Computed values

Stillinger-Weber (force field) predicts that Zn6HgCdSe8 in Cm has an isotropic shear modulus μ (Hill approximation) of 27.33 GPa, a Young's modulus (Voigt–Reuss–Hill average) of 71.51 GPa, a highest Gamma-point phonon wavenumber of the calculated cell of 329.0 cm⁻¹ and a mixing energy relative to CdZn3Se4 and HgZn3Se4 in the P3m1 structure of 0.143 meV per atom.

PET-OMat-S (machine-learned potential) gives MoReS4 in Pm (remark: doubtful: it includes the strain energy of another functional's geometry) a formation energy per atom of -0.6 eV per atom.

MACE-MPA-0 (machine-learned potential) predicts that a Te_Se center in SrLi4Se2Br2 in P4/mmm (substitution level 1/8) has a substitution energy E_sub of 0.6 eV.

PBEsol predicts that the (110) MgTi surface in Pm-3m (film thickness 9.4 Å) has a N(E) within ~0.2 eV of E_F of 1.385 states/eV per atom.

SevenNet-l3i5 (machine-learned potential) predicts that AlSc2N3 in P2/m has a formation energy per atom of -1.6 eV per atom.

PBE gives the (11-20) GeSiCSn surface in P3m1 (film thickness 3.7 Å) a CBM depth below vacuum of 4.0 eV.

HSE06 gives a Ge_Si^{×} center (site 1 of 4) in SnGe7Si4 in P3m1 (36-atom simulation cell) a calculated largest E_g near the Fermi energy of 0.373 eV and a calculated HOMO-LUMO gap of 0.373 eV.

r2SCAN+D3(BJ) predicts that MoW2Nb2S10 in Cm has a lattice parameter a of 27.17 Å, a b-axis lattice constant of 3.246 Å, a unit-cell parameter c of 6.317 Å, a calculated density of 5.854 g/cm^3, a mean NN distance of 2.410 Å and a β (conventional cell) of 98.97 degrees.

PBEsol predicts that the (100) PbCsBr3 surface in I4/mcm (film thickness 4.1 Å) has an ionization potential of 5.8 eV. In the lab, PbCsBr3 (perovskite, Pnma) shows an ionisation energy of 5.5 eV (film, ultraviolet photoelectron spectroscopy).

WC predicts that a (11-20)-oriented film of YB2 (≈10 Å thick, Y → Hf substitution at the outermost Y sites) has a N(E) within ~0.2 eV of E_F of 0.554 states/eV per atom.

LDA predicts that an isolated sheet of BiSbTe3 in R3m (3 layers thick) has a calculated E_g^dir of 0.305 eV.

rev-vdW-DF2 gives an isolated sheet of 2H-WTe2 (3 layers thick) a mean NN distance of 2.736 Å, a thickness d from the bottommost to the topmost atom of 17.75 Å and an average interlayer distance d of 7.053 Å.

LDA gives the (010) TiZrPb2O6 surface in Amm2 (film thickness 4.0 Å) a calculated energy band gap of 1.4 eV.

r2SCAN+rVV10 predicts that SnSiO4 in P2 has an electron band mass of 0.47 m_0.

PBEsol predicts that the (001) Fe surface in Fm-3m (film thickness 5.5 Å) has a mean NN distance of 2.406 Å, a film thickness t from the outermost nuclear positions of 3.834 Å and a separation of the closest pair of atoms of 2.406 Å.

LDA gives an isolated sheet of GeBi2Te4 in R3m (1L) a calculated energy band gap of 0.4 eV. Experiment gives bulk GeBi2Te4 (trigonal, R-3m) a band gap of 0.19 eV.

PBE+D3(BJ) gives an isolated sheet of 3R-MoS2 (2 layers thick) (remark: doubtful) an electron band mass of 0.77 m_0.

HSE06+D3(BJ) predicts that a neutral Sn vacancy in a sheet of SnO (36-atom cell) (remark: doubtful: this k-mesh is coarse for a metal) has a workfunction of 5.7 eV.

r²SCAN gives high quartz (SiO2) (remark: doubtful: it includes the strain energy of another functional's geometry) a formation energy per atom of -3.0 eV per atom. In experiments on SiO2 (alpha, P3121), the formation enthalpy is -910.94 kJ/mol (298 K).

r²SCAN predicts that the (110) L10 FeNi surface (film thickness 3.5 Å) has a N(E) within ~0.2 eV of E_F of 0.884 states/eV per atom, a spin polarisation near the Fermi level of -74.06 % and a largest local magnetic moment (spin contribution) of 3.114 μB.

r²SCAN predicts that MoZrLi2O6 in R3 has a calculated largest E_g near the Fermi energy of 3.497 eV and a calculated HOMO-LUMO gap of 3.497 eV.

r2SCAN+D3(BJ) predicts that a Mo_Nb^{×} center in MoNbS2Se2 in P-6m2 (relative to the pure elements, supercell of 24 atoms) has an energy of formation of 0.7 eV.

PET-OMat-S+D3(BJ) (machine-learned potential) predicts that Ga4AlIn3N8 in R-3m has a highest Gamma-point phonon wavenumber of the calculated cell of 611.0 cm⁻¹.

r²SCAN gives a Sb_Mg center in MgTe in I4/mmm (12.5% Sb-doped, under +1.5% (001) epitaxial strain) (remark: doubtful: the moment doesn't fit the electron count, so bands are partly filled on this k-mesh) a net magnetic moment of the simulation cell (spin only) of 0.587 μB and a largest local magnetic moment (spin contribution) of 0.099 μB.

PBEsol predicts that the (100) InSc2N3 surface in C2/m (film thickness 13.6 Å) has a surface energy γ of 1.1 J m⁻².

PBE predicts that Sn2CdZnO6 in R3 (remark: doubtful) has a static dielectric constant κ of 15.

r²SCAN gives the (11-20) HCdOCl surface in P6_3mc (film thickness 9.1 Å) a calculated E_g^dir of 3.524 eV.

PBEsol gives the (10-10) surface of hcp Ru in P63/mmc (7.0 Å film) a N(E) within ~0.2 eV of E_F of 1.406 states/eV per atom.

GFN1-xTB (tight binding) gives Ti2C in I4_1/amd a cell volume per atom of 13 Å³ per atom.

LDA predicts that the (111) Ni surface (film thickness 10.0 Å) has a calculated energy band gap of 0.0 eV. Experimentally, bulk Ni (Fm-3m) has a band gap of 0 eV (a metal, no gap).

PET-MAD-S 1.6 (machine-learned potential) gives the (010) surface of InGaAlP3 in Cm (6.0 Å film) a surface energy γ of 0.9 J m⁻².

PET-OMat-S+D3(BJ) (machine-learned potential) gives a neutral Br vacancy in tetragonal BiOBr in P4/nmm (24-atom cell, from the pure elements) an energy of formation of 2.8 eV.